Computed values

compound & space group & system & method & remark & result & experiment \\
\hline
Tl$_2$SnMg$_2$Te$_4$ & C2/m, No. 12 & - & PBEsol & doubtful & mean high-frequency relative permittivity 14.40; n$_{avg}$ (long-wavelength limit, mean over directions) 3.795 & - \\
Ca$_2$CoO$_3$ & Immm, No. 71 & - & BEEF-vdW & - & mean density of states in a window of roughly ±0.2 eV centred on E$_F$ 0.473 states/eV per atom; electron spin polarization in an energy window around E$_F$ -65.58 %; largest on-site spin moment 1.211 μ_B & - \\
Zr2NiIn & P4/mmm & - & PBEsol & - & mean carrier speed at the Fermi energy 2.922 10⁵ m/s; G$_H$ 36.86 GPa; Hill-averaged Young's modulus 100.3 GPa; single-crystal elastic constant C11 161.7 GPa; single-crystal elastic constant C12 89.33 GPa; single-crystal elastic constant C13 104.2 GPa & - \\
MgGaAlSeSTe2 & P1 & +1% biaxial strain in the (010) plane & r2SCAN & - & lowest zone-center optical phonon frequency (negative if imaginary) 68.02 cm^-1; mean high-frequency relative permittivity 5.997; n$_{avg}$ (long-wavelength limit, mean over directions) 2.449 & - \\
TaAuZn$_2$ & Fm-3m, No. 225 & - & HSE06 & - & bulk modulus B$_0$ 148 GPa & - \\
Pd2Cd5Au & Cmmm & - & PET-MAD-S 1.6 (machine-learned potential) & - & θ$_D$ from elastic constants 180.7 K & - \\
Zr$_3$C$_2$ & R-3c, No. 167 & - & BLYP & - & mean density of states in a window of roughly ±0.2 eV centred on E$_F$ 0.646 states/eV per atom & - \\
Sr$_9$Te$_2$Se & C2/m, No. 12 & on the lattice of Ba9Te2Se & r2SCAN & without LO-TO splitting & top zone-centre optical mode 103 cm^-1 & - \\
InGa$_2$P$_3$ & I-4m2, No. 119 & +2.4% biaxial strain in the (001) plane & r2SCAN & - & average volume per atom 22.5 Å^3/atom & - \\
orthorhombic VIr & - & +2.4% uniaxial strain along [010] & PBEsol & - & lowest zone-center optical phonon frequency (negative if imaginary) 118.4 cm^-1 & - \\
gamma-TaNO & - & -1.6% biaxial strain in the (001) plane & HSE06 & - & theoretical smallest valence-to-conduction band gap at the same k-point 3.693 eV & unstrained TaNO (C2/m): smallest direct gap 2.59 eV (powder, optical) \\
Ag$_3$In$_3$Te$_5$Se & Cm, No. 8 & - & r2SCAN & - & polycrystalline longitudinal sound velocity 3.382 km/s; transverse elastic wave velocity in the polycrystal 1.683 km/s; θ$_D$ from elastic constants 188.7 K & - \\